With DFT (r2SCAN), we obtain for ordered W0.5Mo0.5Si2 [#67] a density of states within about 0.4 eV of the Fermi level of 0.092 states/eV per atom. Calculations on the (0001) surface plane of 4H-Ge (6.7 Å film, hydrogen-capped) with MS2 yield a calculated smallest direct gap of 0.925 eV. With DFT (r2SCAN), we obtain for LiBC [#194] (remark: doubtful: it includes the strain energy of another functional's geometry) an energy of formation of -0.47 eV per atom. Calculations on the (001) surface of TaNO [C2/m] (12.8 Å film) with rev-vdW-DF2 (remark: doubtful: it includes the strain energy of another functional's geometry) yield a surface energy of 1.41 J/m². With DFT (PBE), we obtain for the neutral B_i defect in BaRu2P2 [#139] (25-atom cell) a density of states within about 0.4 eV of the Fermi level of 0.358 states/eV per atom. Calculations on the (11-20) surface plane of Au2Ge2Te5 [#164] (8.4 Å film) with PET-OMAD-S (machine-learned potential) yield a surface energy of 0.43 J/m². With PET-OMat-S (machine-learned potential), we obtain for the Ti_V defect in SbVS4 [#187] (1 in 4) (remark: doubtful: it includes the strain energy of another functional's geometry) a substitution energy of -1.02 eV. Calculations on the (110) surface plane of MoReS2Te2 [#44] (15.3 Å film) with DFT (PBE) yield a density of states within about 0.2 eV of the Fermi level of 0.323 states/eV per atom. With PBE0@PBE, we obtain for Ga substituting for Al (site 2 of 2) in In2AlN3 [P3m1] (1 in 6) a calculated widest gap near the Fermi level of 1.724 eV and a calculated gap between filled and empty levels of 1.724 eV. Calculations on the (100) surface plane of Ta2TiC3 [#12] (6.6 Å film) with DFT (PBEsol) yield a calculated band gap of 0.00 eV. Calculations on the (001) surface plane of AgAs2 [#58] (11.3 Å film) with DFT (PBE) yield a surface energy of 0.58 J/m². Calculations on O substituting for N (site 4 of 4) in Ga5AlN6 [R3] (16.7% O) with DFT (r2SCAN) (remark: doubtful) yield a net spin moment of the cell of 0.323 μB and a largest spin moment on one atom of 0.028 μB. With PBE+D3(BJ), we obtain for ordered InSe0.5S0.5 [#164] a lowest optical phonon at the zone centre (negative if imaginary) of 20.66 cm⁻¹. With optB86b-vdW, we obtain for ordered Si0.5Ge0.25Sn0.25 [#115] a calculated gap between filled and empty levels of 0.148 eV. Calculations on the (100) surface plane of Na2LiTe3 [#63] (7.0 Å film) with DFT (PBEsol) yield a surface energy of 0.31 J/m². With HSE06+D3(BJ), we obtain for the (010) surface plane of ordered MgSe0.75Te0.25 [#8] (4.3 Å film) a calculated band gap of 3.85 eV. Calculations on the Si_Sb defect (site 2 of 2) in ordered Sb2Se1.5Te1.5 [#2] (1 in 12) with DFT-LDA (remark: doubtful: it includes the strain energy of another functional's geometry) yield a substitution energy of 0.60 eV. With DFT (PBEsol), we obtain for the neutral Vac_O defect in BaO2 [#71] (under -1.6% of biaxial strain in the (100) plane, 24-atom cell, O-rich) a defect formation energy of 0.79 eV. Calculations on AlBNP [#156] with DFT (PBE) yield a calculated band gap of 1.29 eV. Calculations on the (010) surface plane of CdHgZnS3 [#8] (4.1 Å film) with HSE06@PBE yield an electron affinity of 3.75 eV. Calculations on the (11-20) surface plane of ordered Mg0.5Cd0.5Se [#156] (4.3 Å film) with DFT (PBE) yield a surface energy of 0.28 J/m². Calculations on AcOCl [P4/nmm] with DFT (r2SCAN) yield a volume of 21.6 Å³ per atom. Experiment gives AcOCl (P4/nmm) a volume of 21.31 Å³/atom (diffraction). With DFT (r2SCAN), we obtain for O substituting for N (next to 2 Ru and 4 V) in VRuN [I-4m2] (1 in 10) a density of states within about 0.4 eV of the Fermi level of 0.732 states/eV per atom. Calculations on the (010) surface of PdNiGeSi [Pmc21] (5.9 Å film) with RPBE yield a density of states within about 0.2 eV of the Fermi level of 0.548 states/eV per atom. With DFT (r2SCAN), we obtain for the (110) surface of LiGaSe2 [I-42d] (4.2 Å film) an ionization potential of 6.36 eV. Calculations on the (11-20) surface plane of Au3AgIn [#156] (6.9 Å film) with DFT (PBEsol) (remark: doubtful: it includes the strain energy of another functional's geometry) yield a surface energy of 0.86 J/m². Calculations on the (010) surface of InGa2AlP4 [Cm] (3.9 Å film) with HSE06@PBE yield an electron affinity of 3.46 eV. With rev-vdW-DF2, we obtain for a neutral Sn-on-Ge antisite in Sn4C3Ge [R3m] (32-atom cell) a density of states within about 0.4 eV of the Fermi level of 0.194 states/eV per atom. With DFT (r2SCAN), we obtain for the neutral Vac_Mn defect (12-fold site) in Mn6SnBi [#187] (24-atom cell) a density of states within about 0.4 eV of the Fermi level of 0.883 states/eV per atom, a spin polarisation near the Fermi level of -19.95 %, a net spin moment of the cell of 53.35 μB and a largest spin moment on one atom of 3.521 μB. Calculations on a free-standing 2D crystal of CdGeI6 [#149] (3 layers) with r2SCAN+D3(BJ) yield an electron affinity of 6.05 eV. Calculations on the (11-20) surface plane of GeSi3C3Sn [#160] (5.0 Å film) with DFT (r2SCAN) (remark: doubtful: it includes the strain energy of another functional's geometry) yield a surface energy of 1.30 J/m². With hybrid DFT (HSE06), we obtain for the (110) surface plane of c-BP (4.8 Å film) (remark: doubtful: the step to a band edge, which was taken from another method's bands, may not hold here) an electron affinity of 5.99 eV.